According to r²SCAN, the (0 0 1) face of Sc2FeGe2 (space group C2/m) (outermost layer Sc, subsurface Ge) has a mean of the two principal surface stresses (tension positive) of 1.1 N/m.
According to r2SCAN+rVV10, the (0 0 1) face of Ag2Ti2P2S11 (space group Pnma) (outermost layer 2 S, subsurface 2 Ag) has a filled surface-state position with respect to the VB maximum of 0.19 eV and a mean of the two principal surface stresses (tension positive) of -0.7 N/m.
At the r2SCAN+rVV10 level, the (10-14) face of SnSb2Te4 (space group R-3m) (outermost layer a half-occupied layer of Sn, subsurface Te, from the bulk band edges) shows an electron affinity (EA) of 4.14 eV.
According to HSE, Ge incorporated on the As sublattice in α-As2Se3 (atomic position 4e: 0.37, 0.2, 0.76) (remark: further charges may be stable) has an E(−/+) - E_VBM of 0.84 eV and an E_CBM - E(−/+) of 1.23 eV.
At the r²SCAN level, the (2 1 0) face of HfP2 (space group Pnma) (outermost layer Hf, subsurface 2 P) shows a vertical relaxation of surface hafnium (negative towards the centre of the slab) of -0.33 Å.
According to r2SCAN with HSE06 band edges, F on O's site in hexagonal Y(OH)3 (space group P63/m) has an E(−/+) - E_VBM of 3.53 eV and an E_CBM - E(−/+) of 2.02 eV.
At the r²SCAN level, the (1 1 0) face of Sr6Mg23 (space group Fm-3m) (outermost layer 2 Sr, subsurface a half-occupied layer of Mg and 2 Mg) shows a mean of the two principal surface stresses (tension positive) of 0.3 N/m.
At the r²SCAN level, the (0 1 0) face of perovskite YRuO3 (outermost layer O, subsurface Ru, from the bulk band edges) shows an electron affinity (EA) of 4.89 eV.
According to r2SCAN+U, the (201) surface of Mg7NiO8 (space group P4/mmm) (ending in Mg2O2 over Mg2O2 and MgNiO2, from the bulk band edges) has an electron affinity (EA) of 1.12 eV.
According to HSE, C incorporated on the O sublattice in α-quartz SiO2 (remark: shallow levels aren't counted) has a maximum stable charge of 2 e and a q_min (most negative stable charge) of -2 e.
According to r2SCAN+rVV10, a neutral vacancy on the Cd sublattice in HgCd3Te4 (space group P-43m) (Cd-rich regime) has an unrelaxed E_form of 2.98 eV and a change in total magnetic moment of 0.0 μ_B.
According to r²SCAN, BaZnF4 (space group Cmc2_1) has an energy above the ground-state hull of 2 meV atom⁻¹, an E_coh per atom of 4.58 eV/atom and a theoretical density of 5.21 g/cm3.
At the r²SCAN level, the (11-20) face of Ba2Mg12Sn7 (space group P-3) (outermost layer a half-occupied layer of Ba2Sn, subsurface Mg) shows a mean of the two principal surface stresses (tension positive) of 0.5 N/m.
According to HSE, a vacancy on the Si sublattice in monoclinic La2SiO5 has an E(2−/0) - E_VBM of 2.32 eV, an E_CBM - E(2−/0) of 3.92 eV, an E(4−/2−) - E_VBM of 2.74 eV and an E_CBM - E(4−/2−) of 3.50 eV.
According to r2SCAN with HSE06 band edges, F incorporated on the S sublattice in Cu6Zn3Sn3Se4S8 (space group Cm) (4b lattice site, (x, y, z) = (0.21, 0.24, 0.93), growth limit where this defect forms most easily) (remark: further charges may be stable) has a formation energy E_f of the defect with charge +1 for a Fermi level at the top of the valence band of 0.81 eV and a formation energy E_f of the defect with charge -1 for a Fermi level at the top of the valence band of 2.01 eV.
At the r²SCAN level, CuAu-ordered CuInS2 shows a ΔE_f of -0.64 eV/atom. As measured, CuInS2 (I-42d) has a formation enthalpy of -0.574 eV per atom (give or take 0.034, from 902 to 1,110 K, by Knudsen-cell mass spectrometry).